DFT results

Formula	Space group	System	experiment	Functional	Remark	Result
L10 FePt	P4/mmm	-	ordered moment 2.8 μB (for Fe, by neutron diffraction, on a bulk sample)	PW91	-	density of states N(E) averaged over approximately EF ± 0.2 eV 0.622 states/eV per atom; ⟨vF⟩ 5.292 10⁵ m/s; spin polarisation near the Fermi level -35.85 %; highest spin moment of any atom 2.822 μ_B
SrCa	Pm-3m	-	-	DFT-PBE	-	density of states N(E) averaged over approximately EF ± 0.2 eV 1.528 states/eV per atom; ⟨vF⟩ 2.476 10⁵ m/s
Pb4MoWCr2O12	I4/mmm	-	-	DFT-PBE	not the ground state; doubtful	net magnetic moment μ 0.2 Bohr magnetons per atom
Sn2CGe	R3m	-	-	SevenNet-0 (machine-learned potential)	doubtful: it relaxed to a cell whose proportions differ from the given one's by over 8%	B0 68 GPa
ordered SnS0.5Se0.5	Pmn2_1	-	-	r2SCANh	-	computed energy gap 1.4 eV
minrecordite CaZnC2O6	-	-	density 3.45 g/cm³ (minrecordite, given as specific gravity), a = 4.818, c = 16.029 Å (minrecordite)	DFT (r2SCAN)	-	volumetric mass density 3.479 g/cm³; average nearest-neighbour interatomic distance 1.480 Å; lattice parameter a 4.826 Å; c-axis length 16.01 Å; ⟨d⟩ from the Ca site to its 6 NNs 2.370 Å
K4AgCl5 (potassium silver chloride)	Immm	-	-	PW91	-	computed direct band gap 3.009 eV
MoC	P63/mmc	on the lattice of MoN	-	LAK	-	density of states N(E) averaged over approximately EF ± 0.2 eV 0.335 states/eV per atom; ⟨vF⟩ 4.096 10⁵ m/s
Zn3Al2O6	R3m	-	-	DFT-PBE	-	harmonic mean of the directional hole effective masses 1.345 m_e
MoSbF	P-6m2	-	-	MS2	-	computed energy gap 0.0 eV
zinc-blende BP	-	-	band gap 2.0 eV (zinc blende)	DFT-PBE	-	computed energy gap 1.3 eV
Al3NP2	P3m1	-	-	DFT-PBE	-	atomic volume 17 Å³ per atom
Al3V2As3	R32	-	-	DFT-PBEsol	-	enthalpy of formation -0.1 eV atom⁻¹
CsCdF2I	Pmmm	-	-	PBE0@PBE	-	computed energy gap 3.9 eV
CuO (copper oxide)	P6_3mc	-	-	DFT-PBEsol	-	B0 151 GPa
YScTa2Ga4As4	C222	-	-	DFT-PBEsol	-	longest center-to-vertex distance in the Y coordination polyhedron 3.415 Å
TiGe (titanium germanide)	P6_3/mmc	-	-	DFT-PBE	doubtful	density of states N(E) averaged over approximately EF ± 0.2 eV 0.443 states/eV per atom
perovskite KMgF3	-	+2% (001) biaxial strain	unstrained KMgF3 (cubic perovskite, Pm-3m): highest zone-centre phonon 498 cm⁻¹ (highest of three infrared-active f1u modes, infrared absorption)	DFT-PBEsol	without LO-TO splitting	highest phonon wavenumber at q = 0 (without LO–TO splitting) 500 cm-1
wurtzite GeC	-	-	-	revPBE	doubtful: it includes the strain energy of another functional's geometry	energy relative to the Cm phase -306.1 meV/atom
MgCu2-type BaRh2	-	-	-	DFT-PBEsol	-	B0 115 GPa
ordered ScAl0.5Ga0.5As2	P4/mmm	-	-	PET-MAD-S 1.6 (machine-learned potential)	-	atomic volume 20 Å³ per atom
V2InC (vanadium indium carbide)	P6_3/mmc	+1.5% (0001) biaxial strain	-	DFT (r2SCAN)	-	density of states N(E) averaged over approximately EF ± 0.2 eV 0.729 states/eV per atom; strain-induced change in total energy 5.950 meV/atom; average of the two in-plane principal stresses (tension taken as positive) 3.726 GPa
In2GaSb3 (indium gallium antimonide)	C222_1	-	-	rSCAN	doubtful: it includes the strain energy of another functional's geometry	enthalpy of formation -0.2 eV atom⁻¹
B2NP	P-6m2	-	-	PET-OMat-S+D3(BJ) (machine-learned potential)	-	enthalpy of formation 0.1 eV atom⁻¹